Simulation summary

Pb2AsTaO6 (Amm2) | GGA-PBEsol | formation energy from the elements: -1.77 eV per atom
Fe-Pt-Pd compound Fe3PtPd2 (P4/mmm) | GGA-PBEsol (remark: doubtful: it includes the strain energy of another functional's geometry) | formation energy from the elements: -0.08 eV per atom
rock-salt MgS (Fm-3m), at 5 GPa | PBEsol+D3(BJ)-ATM | atomic volume: 16.0 Å³ per atom; vs lab value: MgS (Fm-3m) at ambient pressure: volume = 17.61 Å³/atom (diffraction)
β-trimagnesium diarsenide, (10-10) plane strained biaxially by +2%, remaining dimensions unchanged | GGA-PBEsol | conduction-band effective mass: 0.07 mₑ
indium gallium aluminum nitride InGaAl4N6 (Cm) | PBE0@PBE | computed minimum direct energy gap: 4.003 eV
elemental tin (Sn) (Fm-3m) | r²SCAN | atomic volume: 27.3 Å³ per atom; vs lab value: Sn (I41/amd): volume = 27.05 Å³/atom (diffraction)
PX-phase lead titanium oxide, (001) plane strained biaxially by +3%, remaining dimensions unchanged | GGA-PBEsol | avg. NN distance rNN: 1.921 Å | smallest first-neighbour distance of titanium: 1.776 Å | longest Ti–neighbour distance in the first coordination sphere: 1.953 Å
scandium orthoniobate (ScNbO4) (P-4m2) | LAK | atomic volume: 11.0 Å³ per atom
3C-barium ruthenium trioxide | GGA-PBEsol (remark: doubtful) | atomic volume: 12.5 Å³ per atom; vs lab value: BaRuO3 (R-3m): volume = 13.78 Å³/atom (diffraction)
gallium monosulfide (GaS), ultrathin sheet, uniaxial strain of -0.75% in the sheet plane, transverse to the shortest primitive vector | GGA-PBEsol | strain energy: 0.497 meV/atom | uniaxial stress (tension positive): -0.644 N/m
Ru-Ir compound RuIr (P3m1) | GGA-PBE | computed band gap Eg: 0.00 eV
Cd4SbB3O10 (Cm), (010) in-plane biaxial strain of -3% | GGA-PBE | unit-cell edge length a: 7.792 Å | b: 16.63 Å | c-axis lattice parameter: 3.466 Å | ρ: 5.742 g/cm³ | avg. NN distance rNN: 1.647 Å | smallest first-neighbour distance of oxygen: 1.379 Å
Nb-Mo-Co-Ag compound Nb3Mo3CoAg (R3), (0001) in-plane biaxial strain of +0.75% | MACE-MPA-0 (machine-learned potential) | strain energy: 1.182 meV/atom | mean biaxial stress (tension positive): 1.555 GPa
CdZnF4, sheet, +3.6% uniaxial strain along a shortest lattice vector | HSE06@PBE | electron affinity: 4.31 eV
Ga3PAs2 (Imm2), -2.25% strain applied along the [001] axis | PET-OMAD-S (machine-learned potential) (remark: without LO-TO splitting) | highest optical phonon frequency at Γ: 354 cm-1
PbCd2SeTe2 (Imm2) | SevenNet-0 (machine-learned potential) (remark: without LO-TO splitting) | highest optical phonon frequency at Γ: 144 cm-1
palladium platinum telluride PdPt3Te4 (Cm), (010) in-plane biaxial strain of +1% | PBE+D3(BJ) | atomic volume: 22.5 Å³ per atom
thallous oxide (Tl2O), ultrathin sheet, biaxial strain ε∥ = -1.5% | HSE06@PBE | computed band gap Eg: 1.37 eV
TiSF2 (P4/mmm) | AM05 | atomic volume: 17.6 Å³ per atom
Co2SiGe (P4/mmm), -2% strain applied along the [110] axis | GGA-PBEsol | atomic volume: 11.3 Å³ per atom
Al3PAs2 (P3m1) | MACE-MPA-0 (machine-learned potential) | atomic volume: 22.4 Å³ per atom
fcc wolfram | DFT-LDA | density of electronic states g(E) within roughly 0.2 eV on either side of the Fermi level: 1.214 states/eV per atom | average Fermi velocity: 5.243 10⁵ m/s
scandium yttrium nitride ScYN2 (P4/mmm) | r²SCAN | single-crystal elastic constant C13: 95.13 GPa | single-crystal elastic constant C33: 372.2 GPa | single-crystal elastic constant C44: 148.6 GPa
Mn-Fe-Pd-Ni compound MnFePd3Ni3 (P2/m) | MACE-MPA-0 (machine-learned potential) | min. optical phonon freq. at Γ (imag. as negative): 96.94 cm-1
Cs4HgCdTe2 (R-3m), -2% biaxial strain in the (0001) plane | GGA-PBE | conduction-band effective mass: 0.32 mₑ
Sb8Se3Te (P3m1) | DFT-LDA | formation energy from the elements: -0.10 eV per atom
Mo2Se3Te (Imm2), (010) in-plane biaxial strain of +3% | DFT-LDA (remark: doubtful: the gap is so narrow that the bands may be inverted) | conduction-band effective mass: 0.66 mₑ
4H-SiC (P63mc), started as P63mc (form 2) | DFT-LDA | ΔE relative to P63mc (form 1): -0.16 meV/atom
body-centered tetragonal zinc(II) oxide, -1% strain applied along the [001] axis | GGA-PBE (remark: doubtful) | average electronic part of the relative permittivity: 5.205 | isotropically averaged refractive index n(λ → ∞): 2.281; vs lab value: unstrained ZnO (P63mc): electronic permittivity = 3.7 (optical frequencies); unstrained ZnO (wurtzite, P63mc): refractive index = 2 (300 K)
tin silicide SnSi3 (P-4m2), +2.25% strain applied along the [110] axis | r²SCAN | atomic volume: 23.7 Å³ per atom
Ge3Si (P63mc) | GGA-PBEsol | min. optical phonon freq. at Γ (imag. as negative): 49.83 cm-1
InGe2TaTe8 (Cm), +0.75% strain applied along the [010] axis | optB88-vdW | density of electronic states g(E) within roughly 0.4 eV on either side of the Fermi level: 0.332 states/eV per atom